Computed values

CsK2CdF5 (Immm), neutral F vacancy (next to 2 Cd), 36-atom cell by r2SCAN meta-GGA -> total magnetization of the cell 1 Bohr magnetons, maximum site-projected spin moment 0.063 Bohr magnetons
Y$_4$Ag$_4$SeS$_3$Te$_4$ (Pm) by MACE-MPA-0 (machine-learned potential) -> bulk modulus K 54 GPa
CoNi (C2/m), (001) surface plane, 3.8 Å film by DFT (PBEsol) -> ⟨d$_{NN}$⟩ 2.368 angstrom, vertical distance between the film's topmost and bottommost nuclei 2.087 angstrom, shortest interatomic distance 2.345 angstrom
Co$_3$PtNi$_2$ (C2/m), (110) surface plane, 9.7 Å film by DFT (PBEsol) -> electron work function 4.70 eV
GaAlSb$_2$ (Pmn2$_1$), (100) surface plane, 17.3 Å film by LAK -> EA 3.72 eV
HfZr$_4$N$_4$ (I4/m), Ta$_{Hf}$ defect, 1 in 4 by HSE12 -> density of states within about 0.4 eV of the Fermi energy 0.289 states/eV per atom
CuSeO$_4$ (Pnma) by HISS -> maximum site-projected spin moment 0.830 Bohr magnetons [measured: ordered moment 0.9 μB (for Cu, give or take 0.1, at 7.2 K, by neutron diffraction, on a powder)]
Ti$_3$CuZn$_2$CdSi$_2$ (Amm2) by PET-MAD-S 1.6 (machine-learned potential) -> Hill-averaged shear modulus G$_H$ 56.23 GPa, Young's modulus (Voigt–Reuss–Hill average) 145.7 GPa, highest phonon frequency at q = 0 for the cell used in the calculation 357.2 cm^-1, VRH Poisson's ratio 0.296, polycrystalline longitudinal sound velocity 5.606 km s⁻¹, aggregate shear-wave velocity V$_S$ 3.019 km s⁻¹
Sc8BiSb3S4 (Fmm2) by r2SCAN meta-GGA -> crystal density 4.993 g/cm^3, ⟨d$_{NN}$⟩ 2.721 angstrom, cell length a 7.826 angstrom, lattice parameter b 13.09 angstrom, length of lattice vector c 13.79 angstrom, average distance d$_{avg}$ from Sb to the 6 nearest atoms 2.910 angstrom
ZrGe$_5$N$_8$ (I$\bar{4}$), V$_{N}^{0}$ defect (next to 3 Ge), 28-atom cell, from the pure elements by r2SCAN+D3(BJ) (remark: doubtful: it includes the strain energy of another functional's geometry) -> defect formation enthalpy ΔH$_f$ 2.75 eV
CaYRh$_4$Ge$_4$ (Cmmm), Ir$_{Rh}$ defect, 1 in 12 by r2SCAN meta-GGA -> substitution energy E$_{sub}$ 0.28 eV
Ca$_2$PbBr$_6$ (C2/m), sheet, 1 layer by rVV10 -> electron effective mass m* 0.69 m₀
NiS2, Pt substituting for Ni in a sheet, 1 in 8 by DFT-LDA (remark: doubtful: it includes the strain energy of another functional's geometry) -> substitution energy E$_{sub}$ 0.07 eV
Mn$_3$Ga$_2$Al (Cmmm), V$_{Mn}^{0}$ defect (next to 4 Al, 4 Ga and 4 Mn), 36-atom cell, from the pure elements by r2SCAN meta-GGA -> defect formation enthalpy ΔH$_f$ 1.12 eV
YSO (Cmce), (110) surface plane, 7.7 Å film by r2SCAN meta-GGA -> VBM depth below vacuum 4.70 eV
Zr$_2$Ag$_3$ (P4/nmm), (100) surface plane, 3.5 Å film by HSE06 hybrid DFT -> density of states within about 0.2 eV of the Fermi energy 0.531 states/eV per atom